At the r²SCAN level, hexagonal Mg2Be3Si [P6_3/mmc] shows a bulk modulus of 85 GPa.
According to r2SCAN+rVV10, rhombohedral CsBiTe2 [R-3m] has a bulk modulus of 29 GPa.
At the r2SCAN+rVV10 level, rhombohedral PbCdS2 [R-3m] shows a bulk modulus of 72 GPa.
According to r²SCAN, HfVF6 [Fm-3m] has a bulk modulus of 85 GPa.
At the r²SCAN level, B2 AuZn [Pm-3m] shows a bulk modulus of 137 GPa. When AuZn (Pm-3m) is measured, the bulk modulus is 122 GPa (neutron scattering in a pressure cell).
According to r2SCAN+rVV10, hexagonal SrBe3O4 [P-62c] has a bulk modulus of 150 GPa.
According to r²SCAN, tetragonal Y2SbO2 [I4/mmm] has a bulk modulus of 80 GPa.
At the r2SCAN+rVV10 level, tetragonal NaGaTe2 [I4/mcm] shows a bulk modulus of 27 GPa.
At the r²SCAN level, BaAlF5 [P21/m] shows a bulk modulus of 50 GPa.
According to r²SCAN, tetragonal Ti2Cu2In [I4/mmm] has a bulk modulus of 119 GPa.
According to r²SCAN, hexagonal V4GaC3 [P6_3/mmc] has a bulk modulus of 237 GPa.
At the GGA-PBE level, BaNdMo2O6 [P4/mmm] (no spin) shows a bulk modulus of 185 GPa.